Compound & Symmetry & Case & Theory & Remark & Result & observed \\
\hline
Si2N2O & Cmc21 & -0.8% biaxial strain in the (100) plane & DFT (r2SCAN) & - & lattice constant a 8.913 Å; lattice constant b 5.457 Å; lattice constant c 4.817 Å; density 2.840 g/cm³; mean distance to the nearest neighbour 1.661 Å; shortest distance from Si to its first shell of neighbours 1.625 Å & Si2N2O (Cmc21): a = 8.891, b = 5.478, c = 4.83 Å (diffraction, on the paper's own axes); unstrained Si2N2O (Cmc21): density 2.8 g/cm³ (theoretical (fully dense) density) \\
Sr2NiZnN & P4/mmm & - & DFT-PBEsol & - & lattice constant a 5.359 Å; lattice constant c 3.556 Å; density 5.094 g/cm³; mean distance to the nearest neighbour 2.426 Å & - \\
K4SeSO6 & P3m1 & -2% biaxial strain in the (0001) plane & DFT (r2SCAN) & - & lattice constant a 5.926 Å; lattice constant c 7.120 Å; density 2.787 g/cm³; mean distance to the nearest neighbour 2.014 Å; shortest distance from O to its first shell of neighbours 1.529 Å; longest distance from O to its first shell of neighbours 1.688 Å & - \\
In4HgSeTe2 & P2/m & at 2 GPa & DFT (r2SCAN) & - & lattice constant a 7.158 Å; lattice constant b 4.261 Å; lattice constant c 7.530 Å; density 7.603 g/cm³; mean distance to the nearest neighbour 2.943 Å; shortest distance from Se to its first shell of neighbours 2.887 Å & - \\
NiPdAg2O4 & P2/m & - & DFT (r2SCAN) & - & lattice constant a 6.122 Å; lattice constant b 2.875 Å; lattice constant c 6.306 Å; density 7.366 g/cm³; mean distance to the nearest neighbour 1.981 Å; β of the conventional cell 115.3 ° & - \\
ZnCdO2 & P4/mmm & +1.2% uniaxial strain along [001] & DFT (r2SCAN) & - & lattice constant a 3.188 Å; lattice constant c 4.569 Å; density 7.501 g/cm³; mean distance to the nearest neighbour 2.254 Å; shortest distance from Zn to its first shell of neighbours 2.254 Å; longest distance from Zn to its first shell of neighbours 2.285 Å & - \\
TaMoSe2Te2 & P3m1 & -1.6% biaxial strain in the (0001) plane & r2SCAN+rVV10 & - & lattice constant a 3.440 Å; lattice constant c 13.68 Å; density 8.177 g/cm³; mean distance to the nearest neighbour 2.618 Å; shortest distance from Mo to its first shell of neighbours 2.546 Å; longest distance from Mo to its first shell of neighbours 2.713 Å & - \\
GeS2 & I-42d & at 4 GPa & DFT (r2SCAN) & - & lattice constant a 5.178 Å; lattice constant c 9.412 Å; density 3.600 g/cm³; mean distance to the nearest neighbour 2.209 Å; shortest distance from Ge to its first shell of neighbours 2.209 Å; longest distance from Ge to its first shell of neighbours 2.209 Å & GeS2 (II, I-42d) at ambient pressure: a = 5.48, c = 9.14 Å; GeS2 (phase not stated) at ambient pressure: density 3.01 g/cm³ \\
Pd3Cu2 & R-3m & at 8 GPa & DFT (r2SCAN) & - & lattice constant a 2.676 Å; lattice constant c 31.78 Å; density 11.28 g/cm³; mean distance to the nearest neighbour 2.580 Å; mean distance from the Pd site to its 12 nearest neighbours 2.663 Å & - \\
rock salt HfN & - & +1.6% uniaxial strain along [111] & DFT (r2SCAN) & - & lattice constant a 4.535 Å; density 13.71 g/cm³; mean distance to the nearest neighbour 2.268 Å; shortest distance from Hf to its first shell of neighbours 2.268 Å; longest distance from Hf to its first shell of neighbours 2.268 Å; mean transverse strain -0.493 % & unstrained HfN (Fm-3m): a = 4.525 Å; unstrained HfN (NaCl type, Fm-3m): density 13.936 g/cm³ (powder, 302 K, X-ray diffraction) \\
CsHO & Cmc2_1 & - & DFT-PBEsol & - & lattice constant a 4.301 Å; lattice constant b 11.12 Å; lattice constant c 4.389 Å; density 4.744 g/cm³; mean distance to the nearest neighbour 1.632 Å; mean distance from Cs to its 11 nearest neighbours 3.080 Å & - \\
CuGe2As3 & Imm2 & - & DFT (r2SCAN) & - & lattice constant a 3.970 Å; lattice constant b 11.83 Å; lattice constant c 5.621 Å; density 5.453 g/cm³; mean distance to the nearest neighbour 2.376 Å & - \\
ZnWO4 & P2/c & - & DFT (r2SCAN) & - & lattice constant a 4.674 Å; lattice constant b 5.725 Å; lattice constant c 4.912 Å; density 7.913 g/cm³; mean distance to the nearest neighbour 1.868 Å; β of the conventional cell 90.57 ° & a = 4.693, b = 5.721, c = 4.928 Å (diffraction, on the paper's own axes), density 7.872 g/cm³ (wolframite, 298 K, X-ray diffraction) \\
InGaS2Se & Cm & - & hybrid DFT (HSE06) & - & lattice constant a 13.18 Å; lattice constant b 3.833 Å; lattice constant c 5.600 Å; density 4.250 g/cm³; mean distance to the nearest neighbour 2.366 Å; β of the conventional cell 115.2 ° & - \\
TaNbCo2Si2 & P-4m2 & +0.75% biaxial strain in the (001) plane & DFT (r2SCAN) & - & lattice constant a 3.986 Å; lattice constant c 5.568 Å; density 8.408 g/cm³; mean distance to the nearest neighbour 2.431 Å; shortest distance from Ta to its first shell of neighbours 2.431 Å; longest distance from Ta to its first shell of neighbours 2.431 Å & - \\
CdSbO2F & P21/m & - & r2SCAN+D3(BJ) & - & lattice constant a 5.270 Å; lattice constant b 3.942 Å; lattice constant c 7.414 Å; density 6.189 g/cm³; mean distance to the nearest neighbour 2.055 Å; β of the conventional cell 96.63 ° & - \\
TiPt6Pd & P4/mmm & +2% biaxial strain in the (001) plane & DFT (r2SCAN) & - & lattice constant a 5.668 Å; lattice constant c 3.814 Å; density 17.95 g/cm³; mean distance to the nearest neighbour 2.750 Å; shortest distance from Ti to its first shell of neighbours 2.734 Å; longest distance from Ti to its first shell of neighbours 2.834 Å & - \\
CaMg2Sb2 & P-3m1 & at 8 GPa & DFT-PBEsol & - & lattice constant a 4.458 Å; lattice constant c 7.029 Å; density 4.561 g/cm³; mean distance to the nearest neighbour 2.802 Å; shortest distance from Mg to its first shell of neighbours 2.739 Å; longest distance from Mg to its first shell of neighbours 2.804 Å & CaMg2Sb2 (Al2CaSi2 type, P-3m1) at ambient pressure: density 3.95 g/cm³ (direct density measurement); CaMg2Sb2 (P-3m1) at ambient pressure: a = 4.649, c = 7.561 Å (polycrystal, powder X-ray diffraction) \\
CdZn2S2Se & C222 & +1% biaxial strain in the (001) plane & hybrid DFT (HSE06) & - & lattice constant a 3.853 Å; lattice constant b 7.113 Å; lattice constant c 9.042 Å; density 5.177 g/cm³; mean distance to the nearest neighbour 2.445 Å; shortest distance from Cd to its first shell of neighbours 2.579 Å & - \\
Sr2CdO3 & P-3m1 & - & hybrid DFT (HSE06) & - & lattice constant a 3.557 Å; lattice constant c 8.513 Å; density 5.976 g/cm³; mean distance to the nearest neighbour 2.477 Å; mean distance from Cd to its 6 nearest neighbours 2.426 Å & - \\
KBaHgBi & F-43m & - & DFT (r2SCAN) & - & lattice constant a 8.408 Å; density 6.548 g/cm³; mean distance to the nearest neighbour 3.641 Å & - \\
CrCo8 & I4/mmm & - & DFT-PBEsol & doubtful & lattice constant a 7.341 Å; lattice constant c 3.461 Å; density 9.322 g/cm³; mean distance to the nearest neighbour 2.446 Å & - \\
tetragonal PbTiO3 & P4mm & +2% biaxial strain in the (110) plane & DFT (r2SCAN) & - & lattice constant a 3.864 Å; density 7.367 g/cm³; mean distance to the nearest neighbour 1.984 Å; shortest distance from Pb to its first shell of neighbours 2.474 Å; longest distance from Pb to its first shell of neighbours 2.889 Å; strain normal to the (110) plane -0.854 % & unstrained PbTiO3 (P4mm): density 7.78 g/cm³ (ceramic); unstrained PbTiO3 (tetragonal perovskite, P4mm): a = 3.904, c = 4.152 Å (300 K) \\
Ta2NbC2 & C2/c & - & DFT (r2SCAN) & - & lattice constant a 5.448 Å; lattice constant b 9.326 Å; lattice constant c 5.450 Å; density 12.28 g/cm³; mean distance to the nearest neighbour 2.147 Å; β of the conventional cell 110.7 ° & - \\